Calculated properties

Crystal & Symmetry & Case & Theory & Remark & Result & experiment \\
\hline
SnSSe & - & isolated sheet, +1% in-plane biaxial strain & DFT (PBEsol) & - & computed bandgap 0.98 eV & - \\
ordered Hf₀.₅Zr₀.₂₅Ti₀.₂₅O₂ & #111 & +1.5% (001) biaxial strain & PET-OMat-S (machine-learned potential) & - & mean atomic volume 11.2 Å³/atom & - \\
rock-salt tantalum carbide & #225 & -2.4% (001) biaxial strain, out-of-plane dimension fixed & PET-OMAD-S (machine-learned potential) & - & ΔE vs. the undeformed cell 33.70 meV atom⁻¹; mean in-plane stress σ_∥ (positive = tensile) -21.86 GPa & - \\
Ti4CrMoN6 & C2/m & +1.2% uniaxial strain along [100] & CHGNet 0.3.0 (machine-learned potential) & - & mean atomic volume 9.6 Å³/atom & - \\
MoAg & #65 & +1% (100) biaxial strain & DFT (PBEsol) & - & density of states N(E) averaged over approximately E_F ± 0.2 eV 0.711 states/eV per atom; average band velocity magnitude at E_F 5.445 10⁵ m/s & - \\
LiAsSe₂ & #123 & - & r2SCAN+D3(BJ) & doubtful & density of states N(E) averaged over approximately E_F ± 0.2 eV 0.134 states/eV per atom & - \\
ordered In₀.₂₅Ga₀.₂₅Al₀.₅As₀.₅Sb₀.₅ & #6 & -2.4% (001) biaxial strain & SevenNet-l3i5 (machine-learned potential) & - & ΔE vs. the undeformed cell 9.161 meV atom⁻¹; mean in-plane stress σ_∥ (positive = tensile) -2.215 GPa & - \\
HfSnS₂Se₂ & #156 & - & HSE06@PBE & - & computed bandgap 1.28 eV & - \\
PbCd5Se5Te & Cm & - & DFT (PBEsol) & - & heat of formation -0.46 eV/atom & - \\
CaZrO2I2 & P4mm & at 0.5 GPa & DFT (LDA) & - & mean atomic volume 20.9 Å³/atom & - \\
Ag2Ga2SeSTe2 & - & sheet, on the lattice of In2Ga2SeSTe2 & DFT (PBE) & - & VBM depth below vacuum 3.66 eV & - \\
ordered Mg₀.₅Zn₀.₅O & #156 & at 16 GPa & GW (G0W0@PBE) & - & computed bandgap 3.29 eV & Mg0.5Zn0.5O (alloy): band gap = 4.5 eV (film) \\
Na₆GeS & #187 & - & DFT (PBEsol) & - & mean atomic volume 25.2 Å³/atom & - \\
potassium hexahydridoplatinate & #225 & +1.2% (110) biaxial strain & PET-OMat-S (machine-learned potential) & - & ΔE vs. the undeformed cell 0.410 meV atom⁻¹; mean in-plane stress σ_∥ (positive = tensile) 0.354 GPa & - \\
MgSnAs₂ & #160 & -1.5% [0001] uniaxial strain & DFT (PBEsol) & - & mean atomic volume 27.9 Å³/atom & - \\
La₃Ru₈B₆ & #69 & under +1.8% shear between [100] and [001] & DFT (r2SCAN) & - & computed bandgap 0.00 eV & unstrained La3Ru8B6 (Fmmm): band gap = 0 eV (a metal, no gap) \\